Computed values

We ran DFT (r2SCAN) on monoclinic KTl5O3 (P2/m) and found that its volume per atom is 24.1 Å3/atom.

When CuAlGeSe4 (I-4) is calculated with DFT (r2SCAN), the volume per atom is 23.4 Å3/atom.

When ZnGaGeN3 (C2221) (temperature: 300) is calculated with DFT (r2SCAN), the c-axis lattice thermal conductivity at 300 K from the Boltzmann transport equation with r2SCAN is 76.59 W/(m·K).

When the (0001) surface of rhombohedral Y3Te4 (R-3m) is calculated with r2SCAN+rVV10, the electron work function is 4.96 eV.

When Tc2Ru3C (P-6m2) is calculated with DFT (r2SCAN), the net magnetic moment μ is 0.00 μB per atom.

We ran r2SCAN+U on triclinic Fe5Ti2WO12 (P1) and found that its formation enthalpy is -2.18 eV per atom.

When α-PbO2-type GeO2 is calculated with hybrid DFT (HSE06), the 300 K lattice thermal conductivity (LTC) along a from the Peierls–Boltzmann equation using HSE06 is 29.38 W/(m·K), the κ_lat along the b axis at 300 K from the phonon Boltzmann equation in HSE06 is 24.71 W/(m·K), the HSE06 κ_ph(300 K) along the crystallographic c axis from the Peierls–Boltzmann equation is 30.64 W/(m·K), the HSE06 BTE mean free path Λ_50 at 50% thermal conductivity accumulation at 300 K is 73.2 nm, the mean phonon thermal conductivity κ_ph at 300 K for isotopically pure material (Boltzmann transport, HSE06) is 29.31 W/(m·K) and the relative contribution of four-phonon processes to the scattering of heat-carrying modes at 300 K, from the Boltzmann transport equation with HSE06 is 1.7 %. In the lab, GeO2 (P42/mnm) shows a thermal conductivity of 52.9 W/(m K) (film, 1100 nm, along c, 300 K, time-domain thermoreflectance).

We ran DFT (r2SCAN) on orthorhombic TiTaIrPtGe2 (Pmm2) and found that its average sound velocity v_m is 2.80 km/s, its max. P-wave velocity V_P over all directions is 5.17 km/s, its slowest speed of sound in any crystal direction is 2.09 km/s, its polycrystalline acoustic impedance is 58.6 MRayl and its minimum lattice thermal conductivity at 300 K (Cahill model) is 0.75 W/(m·K).

We ran hybrid DFT (HSE06) on tetragonal Ag2MgF8 (P4/mcc) and found that its theoretical smallest direct gap is 3.21 eV.

When tetragonal HgBeSe2 (I-42d) (carriers: electrons) is calculated with a thermal average over PBEsol's bands (fitted to HSE06's), the conduction-band conductivity mass m*_σ based on HSE06 band energies is 0.170 m_0.

We ran r2SCAN+U on monoclinic AlMoO2(OH)2 (P2_1) and found that its net magnetic moment μ is 0.00 μB per atom.

When monoclinic BiRuO4 (P2_1/c) is calculated with PBEsol+U, on the structure from r2SCAN+U, of the electrons alone, at long wavelengths, the refractive index n is 4.248 and the birefringence Δn is 0.810.

We ran derived from displacements and Berry phases for the dielectric response (r2SCAN+U) on CaCuO2 (P4/mmm) and found that its ω_min of the polar optical modes is 170 cm^-1.

We ran DFT (r2SCAN) on Ge3Te4S2 (Fdd2) (temperature: 300) and found that its κ_L along the highest-κ direction at 300 K (r2SCAN, BTE) is 0.40 W/(m·K), its isotopically pure average lattice thermal conductivity at 300 K (r2SCAN, BTE) is 0.30 W/(m·K), its 4-phonon to total scattering rate ratio for heat-carrying modes (phonon BTE, r2SCAN, 300 K) is 23.3 %, its cutoff MFP giving half of the total lattice thermal conductivity at 300 K by the BTE with the r2SCAN meta-GGA is 6.7 nm, its κ_ph,a (300 K, r2SCAN BTE) is 0.27 W/(m·K) and its lattice thermal conductivity along the b axis at 300 K (BTE, r2SCAN) is 0.40 W/(m·K).

We ran DFT (r2SCAN) on orthorhombic MgB2C2 (Cmce) (temperature: 300) and found that its κ_L along the highest-κ direction at 300 K (r2SCAN, BTE) is 34.90 W/(m·K), its isotopically pure average lattice thermal conductivity at 300 K (r2SCAN, BTE) is 28.19 W/(m·K), its 4-phonon to total scattering rate ratio for heat-carrying modes (phonon BTE, r2SCAN, 300 K) is 3.8 %, its cutoff MFP giving half of the total lattice thermal conductivity at 300 K by the BTE with the r2SCAN meta-GGA is 19.8 nm, its κ_ph,a (300 K, r2SCAN BTE) is 29.84 W/(m·K) and its lattice thermal conductivity along the b axis at 300 K (BTE, r2SCAN) is 34.90 W/(m·K).

We ran r2SCAN0 on monoclinic ZrO2 (C2/m) and found that its theoretical smallest direct gap is 7.55 eV and its ρ is 4.66 g/cm^3. Measurements on ZrO2 (monoclinic, P21/c) find a smallest direct gap of 5.3 eV (electron energy loss spectroscopy). Measurements on ZrO2 (phase not stated) find a density of 6.1 g/cm³ (ceramic, approximate value).